First-principles data

When Sc6Zn2HgAl3 (Cmmm) is calculated with SOGGA, the volume is 18.9 Å³/atom.
We ran DFT-PBEsol on Ga$_2$Se$_2$Te (I4$_1$md) (uniaxial strain ∥ [001]: +1%, transverse dimensions constant) and found that its lowest optical phonon at the zone centre (negative if imaginary) is 38.15 cm⁻¹, its mean electronic relative permittivity is 7.256, its long-wavelength refractive index (mean over directions) is 2.694 and its birefringence (extraordinary less ordinary index) is -0.118.
We ran PET-OMat-S (machine-learned potential) on AgF (P63/mmc) and found that its volume is 15.1 Å³/atom. When AgF (Fm-3m) is measured, the volume is 14.89 Å³/atom (diffraction).
When SmGaSe$_2$ (Pm) is calculated with DFT-PBEsol, the formation energy is -1.28 eV/atom.
We ran DFT-r2SCAN on CaMgPH (R-3m) (+1% biaxial strain in the (11-20) plane) and found that its lowest optical phonon at the zone centre (negative if imaginary) is 120.5 cm⁻¹.
When Ga$_3$BiSe$_4$Te$_2$ (Cm) is calculated with MACE-MPA-0 (machine-learned potential) (remark: doubtful: it includes the strain energy of another functional's geometry), the formation energy is -0.39 eV/atom.
When TiRu$_2$ (Fd$\bar{3}$m) (at the lattice parameters of TiCo$_2$) is calculated with LDA (VWN), the density of states within about 0.2 eV of the Fermi level is 0.966 states/eV per atom.
We ran DFT-r2SCAN on ScRuGe (P-62m) and found that its resistivity at 300 K is 77.4 μΩ cm.
When BaSrBiF (P4/nmm) is calculated with r2SCAN+D4 (remark: without LO-TO splitting), the highest zone-center phonon is 204 cm-1.
We ran HISS on beta-zirconium monosilicide and found that its lowest optical phonon at the zone centre (negative if imaginary) is 166.3 cm⁻¹.
When K2PbGeBr6 (R3) is calculated with DFT-PBEsol, the electron effective mass is 0.36 m_e.
When SrPdCl$_6$ (R$\bar{3}$m) is calculated with DFT-PBEsol, the volume is 26.9 Å³/atom.